We ran DFT-HSE06 on InLaCa₂Se₂S₂ [P2/m] and found that its ΔH_f is -1.82 eV per atom.
When TaNb2WS8 [Pmm2] is calculated with r2SCAN+D3(BJ), the cell parameter a is 3.288 Å, the lattice constant b is 12.25 Å and the length of lattice vector c is 5.713 Å.
We ran DFT-r2SCAN on the (0001) facet of W₂Ta₅ [R3̄m] (13.0 Å thick layer) and found that its work function φ is 3.74 eV.
We ran DFT-HSE06 on the (10-10) surface of Zr3PtCu2Al3 [P-62m] (17.0 Å film) and found that its work function φ is 3.23 eV.
When the neutral point defect Pt_{Co} in AlPtCoTi [R3m] (32 atoms per supercell) is calculated with DFT-HSE06, the computed energy separation between the highest filled and lowest empty states is 0.000 eV.
When Al₂PtCo [P2₁] is calculated with DFT-r2SCAN, the computed band gap E_g is 0.00 eV.
When PdPt₄Fe [P4/mmm] is calculated with DFT-r2SCAN, the magnetization M is 0.73 μ_B/atom.
When SiO2 [Pmma] is calculated with TASK, the computed maximum bandgap in the neighbourhood of the Fermi energy is 8.320 eV and the computed energy separation between the highest filled and lowest empty states is 8.320 eV. As measured, SiO2 (quartz, P3121) has a band gap of 9.0 eV (approximate).
We ran rev-vdW-DF2 on ReVWMoTe₈ [Cm] and found that its average volume per atom is 25.1 A^3/atom.
When the (112̄0) facet of Al₂In₂BAs₅ [R3m] (4.0 Å thick layer) is calculated with DFT-r2SCAN, the average nearest-neighbour interatomic distance is 2.336 Å, the geometric slab thickness excluding atomic radii is 3.026 Å and the shortest interatomic distance d_min is 1.991 Å.
We ran PBEsol+SOC on the (010) facet of Al₅NiRh₆ [Cmmm] (6.3 Å thick layer) and found that its E_surf is 2.24 J m⁻².
We ran DFT-HSE06 on WNbTa₂C₄ [R3m] and found that its D(E) averaged from about 0.2 eV below to about 0.2 eV above E_F is 0.293 states/eV per atom.
We ran DFT (LDA) on the point defect K_{Ag} in cubic BiAgCs₂Cl₆ (site fraction 1/4) and found that its computed maximum bandgap in the neighbourhood of the Fermi energy is 1.527 eV and its computed energy separation between the highest filled and lowest empty states is 1.527 eV. As measured, undoped BiAgCs2Cl6 (cubic double perovskite, Fm-3m) has a band gap of 2.77 eV (powder, optical absorption).
When In₄AlP₂Sb₃ [Cm] is calculated with PET-OMat-S (machine-learned potential), the ΔH_f is -0.15 eV per atom.
We ran r2SCAN+rVV10 on the neutral point defect V_{Cd} (site 3 of 3) in SnCdO₂ [Pm] (24-atom cell, chemical potentials of the pure elements) and found that its energy of formation is 1.25 eV.
We ran rev-vdW-DF2 on an ultrathin sheet of Sc₂S₃ [P3̄m1] (thickness of 3 layers) and found that its cleavage energy E_cl is 0.27 J m⁻².
When the (100) facet of ordered Ge₀.₄Si₀.₆ [C2/c] (hydrogen-terminated film, 8.7 Å thick) is calculated with N12-SX, the ionization potential (IP) is 5.34 eV.
We ran OFR2 on Al₄GaP₂Sb₃ [Cm] (remark: doubtful: it includes the strain energy of another functional's geometry) and found that its ΔH_f is -0.34 eV per atom.
When ZnSc₄ [I4/mmm] is calculated with DFT-PBEsol, the D(E) averaged from about 0.4 eV below to about 0.4 eV above E_F is 1.448 states/eV per atom.
We ran r2SCAN+D3(BJ) on the point defect Mo_{Ga} in zinc-blende GaP [F4̄3m] (site fraction 1/16) and found that its net spin magnetisation per cell is 1 Bohr magnetons and its largest local spin magnetic moment μ_spin is 0.646 Bohr magnetons.
When the point defect Au_{Pd} (site 1 of 4) in Ag₂Pd₉Mo [P4/mmm] (site fraction 1/18) is calculated with DFT-PBEsol, the D(E) averaged from about 0.4 eV below to about 0.4 eV above E_F is 0.996 states/eV per atom.
When ScHf₃As₂ [P4̄m2] is calculated with DFT-r2SCAN (remark: doubtful), the D(E) averaged from about 0.4 eV below to about 0.4 eV above E_F is 0.634 states/eV per atom and the enthalpy of mixing ΔH_mix from the P4/nmm end members Sc₂As and Hf₂As is 71.97 meV/atom.
When the neutral point defect V_{Ba} in Sn₄Ir₃RhBa₂ [P4̄m2] (30 atoms per supercell) is calculated with DFT-PBEsol, the D(E) averaged from about 0.4 eV below to about 0.4 eV above E_F is 0.595 states/eV per atom.
We ran MACE-MPA-0 (machine-learned potential) on MoNb₂HfC₄ [C2/m] and found that its Voigt–Reuss–Hill shear modulus is 181.3 GPa, its Young's modulus E in the Hill approximation is 458.9 GPa, its ν_VRH is 0.265, its v_L (polycrystal) is 7.843 km/s, its v_t (polycrystal) is 4.433 km/s and its θ_D^el is 651.5 K.